First-principles data

DFT (r2SCAN) predicts that lanthanum chromium thorium nitride (La11Cr4ThN20) (P4, tetragonal) has a V/N of 15 Å³/atom. DFT (r2SCAN) gives Sn6SiO8 (P6_3mc, hexagonal) a V/N of 18 Å³/atom. Experimentally, Sn6SiO8 (P63mc) has a volume of 18.77 Å³/atom (diffraction). DFT (r2SCAN) gives terbium nickel silicide (TbNi2Si2) (I4/mmm, tetragonal) a V/N of 15 Å³/atom. Experiment gives it a volume of 14.90 Å³/atom (diffraction). DFT (r2SCAN) gives hafnium tantalum niobium carbide (HfTaNbC3) (C2/c, monoclinic) a V/N of 12 Å³/atom. DFT (r2SCAN) gives barium tin oxide (Ba2Sn3O8) (C2/m, monoclinic) a V/N of 16 Å³/atom. DFT (r2SCAN) gives CsSiTe2 (C2/m, monoclinic) a V/N of 42 Å³/atom. DFT (r2SCAN) predicts that gadolinium silicide (Gd5Si3) (P6_3/mcm, hexagonal) has a V/N of 26 Å³/atom. Experiment gives it a volume of 25.19 Å³/atom (diffraction). HSE06+D3 gives CsAl2SbTe2 (P-4m2, tetragonal) a V/N of 32 Å³/atom. r²SCAN+D4 predicts that BiAuTe3Cl (P-3m1) has a V/N of 30 Å³/atom. DFT (r2SCAN) predicts that Sr8Zr6TaMoO24 (P-1, triclinic) has a V/N of 14 Å³/atom. r²SCAN+rVV10 predicts that KPb4(AsO4)3 (P6_3, hexagonal) has a V/N of 16 Å³/atom. DFT (r2SCAN) gives Zr6CN (P-31c, trigonal) a V/N of 19 Å³/atom. DFT (r2SCAN) predicts that delafossite copper scandium oxide (R-3m, rhombohedral) has a V/N of 13 Å³/atom. Measurements on CuScO2 (R-3m) find a volume of 12.75 Å³/atom (diffraction). hybrid DFT (HSE06) predicts that cesium indium oxide (Cs3InO3) (Cmce, orthorhombic) has a V/N of 25 Å³/atom. DFT (r2SCAN) gives barium oxide (Ba3O) (C222_1, orthorhombic) a V/N of 40 Å³/atom. DFT (r2SCAN) predicts that Bi3VMoSiO12 (P1) has a V/N of 13 Å³/atom.